monoclinic HfO2 [P2_1/c, #14] | optB88-vdW | E_form: -3.97 eV per atom; vs lab value: formation enthalpy -1144.7 kJ/mol (monoclinic, 298 K)
Ta2Nb4C3 [P-3m1], +0.75% uniaxial strain along [1-100] | DFT-PBE | energy relative to the unstrained structure: 0.842 meV per atom | longitudinal stress in uniaxial tension (+) or compression (−): 2.452 GPa
Nb2Ti5N7 [C2/m, #12] | PET-OMat-S (machine-learned potential) | E_form: -1.54 eV per atom
β-Sn3N4 | DFT-PBEsol | V/N: 16.6 Å³ per atom
NiAl7 [I4/mmm], +3.6% biaxial strain in the (001) plane, other dimensions held | PET-OMAD-S (machine-learned potential) | energy relative to the unstrained structure: 23.98 meV per atom | mean in-plane stress (negative in compression): 6.563 GPa
ordered W0.25Mo0.75N [C2/m, #12] | PET-OMat-S (machine-learned potential) | incompressibility: 347 GPa
Sn6Ni4Rb [Fddd, #70] | DFT-PBE | total magnetic moment per atom: 0.00 μB per atom
CuC2N2S2, sheet | r2SCAN+SOC | vacuum work function: 5.63 eV
massicot (PbO), initial space group Pca2_1 | SevenNet-l3i5 (machine-learned potential) (remark: doubtful: it includes the strain energy of another functional's geometry) | structural energy difference relative to the Pbcm form: -0.010 meV per atom
cubic BaZrO3 [Pm-3m], +1.5% shear strain between [001] and [110] | DFT-PBE | hole effective mass mh* harmonically averaged over directions: 1.230 m0 | energy relative to the unstrained structure: 0.847 meV per atom | stress in shear: 1.296 GPa
BiK2CPO7 [P2_1/m, #11], uniaxial strain ε = +4.5% along [100] | optB88-vdW | computed Eg (direct): 4.041 eV
Ge9Si [R3m] | GFN1-xTB (tight binding) | incompressibility: 69 GPa
AgCo [P-6m2, #187], uniaxial strain ε = -3% along [11-20] | WC | density of states within about 0.2 eV of the Fermi energy: 1.125 states/eV per atom | Fermi-surface average of vF: 3.055 10⁵ m/s | degree of spin polarisation around EF: -73.98 % | maximum spin magnetic moment on a single atom: 1.785 μB
AlGaCu2O4 [P-3m1, #164], uniaxial strain ε = -1% along [0001] | PET-MAD-S 1.6+D3(BJ) (machine-learned potential) | energy relative to the unstrained structure: 1.710 meV per atom | longitudinal stress in uniaxial tension (+) or compression (−): -5.279 GPa
ordered SnS1.25Se0.75 [Cm, #8], (001) plane strained biaxially by -3% | DFT-PBEsol (remark: doubtful) | hole effective mass mh* harmonically averaged over directions: 0.640 m0
CdBi2 [I4122] | DFT (r2SCAN) | V/N: 35.0 Å³ per atom
Ag3IrTi4 [P4/mmm, #123], lattice fixed to that of Ti4IrCu3 | DFT-PBEsol | mean nearest-neighbour (NN) spacing: 2.608 angstrom | mean Ag-site bond distance (CN = 14): 2.826 angstrom
M-type TaLuO4 | DFT-PBE | incompressibility: 155 GPa
spinel CdCr2S4 [Fd-3m], no spin | LAK (remark: doubtful: it includes the strain energy of another functional's geometry) | energy relative to the FM-initialized state: 2591 meV per Cr atom
Zr2Ba3S4Te3 [I4mm, #107], at 4 gigapascals | PET-OMAD-S (machine-learned potential) | V/N: 28.4 Å³ per atom
WNb [Cmmm, #65] | DFT (r2SCAN) | density of states within about 0.2 eV of the Fermi energy: 0.644 states/eV per atom | Fermi-surface average of vF: 7.265 10⁵ m/s
WMo3S5Se3 [P3m1, #156] | PBE+D3(BJ) | V/N: 18.2 Å³ per atom
HgAl5 [P2/m] | MACE-MPA-0 (machine-learned potential) | V/N: 17.8 Å³ per atom
rock-salt MgS [Fm-3m], at 10 GPa | DFT-PBE | ε(0): 11.5; vs lab value: MgS (rock salt, Fm-3m) at ambient pressure: static permittivity 11
MgCdTe2 [R3m] | DFT-PBEsol | V/N: 33.8 Å³ per atom
AlB5N3P3 [C2, #5] | PET-OMat-S+D3(BJ) (machine-learned potential) (remark: without LO-TO splitting) | highest optical phonon frequency at Γ: 1273 cm^-1
Zn2MgO3 [Cmc2_1, #36], (001) plane strained biaxially by -1.5% | DFT-PBEsol | V/N: 11.7 Å³ per atom
Nb2Ti2HfN5 [R-3m, #166], uniaxial strain ε = +1.2% along [11-20] | DFT-PBEsol | lattice constant c: 37.52 angstrom | theoretical density: 8.576 g cm⁻³ | mean nearest-neighbour (NN) spacing: 2.147 angstrom | shortest bond length from Hf to its first coordination sphere: 2.204 angstrom | d_max from Hf to its first coordination shell: 2.213 angstrom | ⟨ε⊥⟩: -0.323 %
GeO2 [I4_1/amd, #141] | DFT-PBEsol | ε(0): 11.7; vs lab value: GeO2 (P42/mnm): static permittivity 14.5 (single crystal, in the basal plane, infrared reflectance)
InNa5S4 [P2_1/m, #11] | PBE0@PBE | computed Eg: 3.72 eV
marcasite-type FeP2 [Pnnm, #58], (001) plane strained biaxially by +3% | MACE-MPA-0 (machine-learned potential) | energy relative to the unstrained structure: 29.64 meV per atom | mean in-plane stress (negative in compression): 11.99 GPa
Mn3Tb4C6 [R-3m, #166] | DFT-PBE | E_form: 0.44 eV per atom